Calculated properties

| crystal | symmetry | functional | remark | result | measured |
|---|---|---|---|---|---|
| tetragonal CoTbN2 | P4/mmm | DFT (r2SCAN) | 4f moments left out; the magnetic order is undecided | largest local moment 1.45 Bohr magnetons; magnetization 0.00 T; absolute spin polarisation at the Fermi level 0.0 %; energetic preference for ferromagnetism over the lowest-lying alternative ordering -5 meV per magnetic atom | - |
| tetragonal Al2BeTi2 | I4/mmm | DFT (r2SCAN) | the magnetic order is undecided | largest local moment 0.37 Bohr magnetons; magnetization 0.17 T; absolute spin polarisation at the Fermi level 46 %; energetic preference for ferromagnetism over the lowest-lying alternative ordering 3 meV per magnetic atom | - |
| tetragonal NbBr2F2 | I4/mmm | rev-vdW-DF2 | - | largest local moment 0.42 Bohr magnetons; magnetization 0.00 T; absolute spin polarisation at the Fermi level 0.0 %; energetic preference for ferromagnetism over the lowest-lying alternative ordering -14 meV per magnetic atom | - |
| monoclinic Cr2SeS2 | C2/m | r2SCAN+rVV10 | - | largest local moment 2.79 Bohr magnetons; magnetization 0.00 T; energetic preference for ferromagnetism over the lowest-lying alternative ordering -18 meV per magnetic atom | - |
| cubic CrLi3F6 | Fm-3m | r2SCAN+U | - | largest local moment 2.37 Bohr magnetons; magnetization 0.00 T; energetic preference for ferromagnetism over the lowest-lying alternative ordering -1 meV per magnetic atom | - |
| tetragonal CoCaN | P42/mmc | DFT (r2SCAN) | - | largest local moment 1.40 Bohr magnetons; magnetization 0.00 T; energetic preference for ferromagnetism over the lowest-lying alternative ordering -241 meV per magnetic atom | - |
| La3Cu2Si4 | P-62m | r2SCAN+rVV10 | - | largest local moment 0.09 Bohr magnetons; magnetization 0.06 T; absolute spin polarisation at the Fermi level 47 %; energetic preference for ferromagnetism over the lowest-lying alternative ordering 20 meV per magnetic atom | - |
| monoclinic FeBiS | P21/c | DFT (r2SCAN) | - | largest local moment 2.68 Bohr magnetons; magnetization 0.00 T; absolute spin polarisation at the Fermi level 0.0 %; energetic preference for ferromagnetism over the lowest-lying alternative ordering -48 meV per magnetic atom | - |
| hexagonal Mn2P | - | DFT (r2SCAN) | the magnetic order is undecided | largest local moment 3.47 Bohr magnetons; magnetization 1.29 T; absolute spin polarisation at the Fermi level 33 %; energetic preference for ferromagnetism over the lowest-lying alternative ordering -26 meV per magnetic atom | ordered moment 1.68 μB (hexagonal, for Mn, 4.2 K, Mn II site) |
| cubic Zn2HoLa | Fm-3m | DFT (r2SCAN) | 4f moments left out; the magnetic order is undecided | largest local moment 0.08 Bohr magnetons; magnetization 0.05 T; absolute spin polarisation at the Fermi level 18 %; energetic preference for ferromagnetism over the lowest-lying alternative ordering 1 meV per magnetic atom | - |
| tetragonal AuVTi2 | P42/mmc | r2SCAN+rVV10 | - | largest local moment 1.59 Bohr magnetons; magnetization 0.00 T; absolute spin polarisation at the Fermi level 0.0 %; energetic preference for ferromagnetism over the lowest-lying alternative ordering -131 meV per magnetic atom | - |
| monoclinic VMnRb2Br6 | P21/c | r2SCAN+U+rVV10 | - | largest local moment 4.55 Bohr magnetons; magnetization 0.32 T; energetic preference for ferromagnetism over the lowest-lying alternative ordering 4 meV per magnetic atom | - |
| orthorhombic CrO2H | Pmn21 | r2SCAN+rVV10 | - | largest local moment 2.37 Bohr magnetons; magnetization 0.00 T; energetic preference for ferromagnetism over the lowest-lying alternative ordering -16 meV per magnetic atom | - |
| La2Lu3Pd2Ag2 | Cmmm | DFT (r2SCAN) | the magnetic order is undecided | largest local moment 0.07 Bohr magnetons; magnetization 0.02 T; absolute spin polarisation at the Fermi level 3 %; energetic preference for ferromagnetism over the lowest-lying alternative ordering 1 meV per magnetic atom | - |
| rhombohedral CrCsF6 | R-3 | r2SCAN+rVV10 | the magnetic order is undecided | largest local moment 0.85 Bohr magnetons; magnetization 0.09 T; energetic preference for ferromagnetism over the lowest-lying alternative ordering 0.0 meV per magnetic atom | - |
| rhombohedral MnNiTl2O6 | R3 | r2SCAN+U | the magnetic order is undecided | largest local moment 2.69 Bohr magnetons; magnetization 0.10 T; energetic preference for ferromagnetism over the lowest-lying alternative ordering -6 meV per magnetic atom | - |
| BaY2NiO5 | Immm | r2SCAN+U | - | largest local moment 1.61 Bohr magnetons; magnetization 0.00 T; energetic preference for ferromagnetism over the lowest-lying alternative ordering -57 meV per magnetic atom | - |
| Mn2AgAu | I4/mmm | DFT (r2SCAN) | - | largest local moment 4.22 Bohr magnetons; magnetization 0.00 T; absolute spin polarisation at the Fermi level 0.0 %; energetic preference for ferromagnetism over the lowest-lying alternative ordering -77 meV per magnetic atom | - |
| monoclinic UNiLi3O5 | Cm | DFT (r2SCAN) | - | largest local moment 1.58 Bohr magnetons; magnetization 0.00 T; energetic preference for ferromagnetism over the lowest-lying alternative ordering -32 meV per magnetic atom | - |
| chalcopyrite FeCuSe2 | - | DFT (r2SCAN) | - | largest local moment 3.43 Bohr magnetons; magnetization 0.00 T; energetic preference for ferromagnetism over the lowest-lying alternative ordering -344 meV per magnetic atom | - |
| orthorhombic Co2FeCrB2 | Fmm2 | DFT-PBE | - | largest local moment 1.18 Bohr magnetons; magnetization 0.87 T; absolute spin polarisation at the Fermi level 26 %; energetic preference for ferromagnetism over the lowest-lying alternative ordering 18 meV per magnetic atom | - |
| rhombohedral MoF3 | R-3c | hybrid DFT (HSE06) | - | largest local moment 1.71 Bohr magnetons; magnetization 0.00 T | ordered moment 3 μB (distorted ReO3 type, for Mo) |
| Nb4Fe4Si7 | I4/mmm | DFT (r2SCAN) | - | largest local moment 1.62 Bohr magnetons; magnetization 0.00 T; absolute spin polarisation at the Fermi level 0.0 %; energetic preference for ferromagnetism over the lowest-lying alternative ordering -23 meV per magnetic atom | - |
| tetragonal Cd2Zr3 | I4/mmm | DFT (r2SCAN) | the magnetic order is undecided | largest local moment 0.52 Bohr magnetons; magnetization 0.08 T; absolute spin polarisation at the Fermi level 0.0 %; energetic preference for ferromagnetism over the lowest-lying alternative ordering 0.0 meV per magnetic atom | - |
| cubic TlCdLa2 | Fm-3m | DFT (r2SCAN) | - | largest local moment 0.22 Bohr magnetons; magnetization 0.09 T; absolute spin polarisation at the Fermi level 8 %; energetic preference for ferromagnetism over the lowest-lying alternative ordering 22 meV per magnetic atom | - |
| TlFe3Te3 | P21/m | r2SCAN+rVV10 | - | largest local moment 3.01 Bohr magnetons; magnetization 0.00 T; absolute spin polarisation at the Fermi level 0.0 %; energetic preference for ferromagnetism over the lowest-lying alternative ordering -5 meV per magnetic atom | - |
| LiMnTe2 | P4/mmm | DFT (r2SCAN) | - | largest local moment 4.32 Bohr magnetons; magnetization 0.50 T; absolute spin polarisation at the Fermi level 70 %; energetic preference for ferromagnetism over the lowest-lying alternative ordering 48 meV per magnetic atom | - |
| calcite-type FeBO3 | R-3c | r2SCAN+U | - | largest local moment 4.05 Bohr magnetons; magnetization 0.00 T; energetic preference for ferromagnetism over the lowest-lying alternative ordering -111 meV per magnetic atom | ordered moment 4.7 μB (for Fe, 77 K), saturation magnetisation 0.0115 T (300 K) |
| tetragonal GaTiPo | P4/nmm | r2SCAN+rVV10 | the magnetic order is undecided | largest local moment 0.22 Bohr magnetons; magnetization 0.00 T; absolute spin polarisation at the Fermi level 0.0 %; energetic preference for ferromagnetism over the lowest-lying alternative ordering 0.0 meV per magnetic atom | - |
| monoclinic VTiLi2O4 | P2/m | r2SCAN+U | the magnetic order is undecided | largest local moment 1.93 Bohr magnetons; magnetization 0.00 T; energetic preference for ferromagnetism over the lowest-lying alternative ordering -58 meV per magnetic atom | - |
| D019 Fe3Ge | P63/mmc | DFT (r2SCAN) | - | largest local moment 2.67 Bohr magnetons; magnetization 1.81 T; absolute spin polarisation at the Fermi level 25 %; energetic preference for ferromagnetism over the lowest-lying alternative ordering 66 meV per magnetic atom | ordered moment 2 μB (hexagonal kagome, Mn3Sn type, for Fe), saturation moment per atom 1.43 μB (Ni3Sn type) |
| α-MnS | Fm-3m | r2SCAN+rVV10 | - | largest local moment 4.28 Bohr magnetons; magnetization 0.00 T; energetic preference for ferromagnetism over the lowest-lying alternative ordering -123 meV per magnetic atom | ordered moment 5 μB (α, for Mn, 4.2 K) |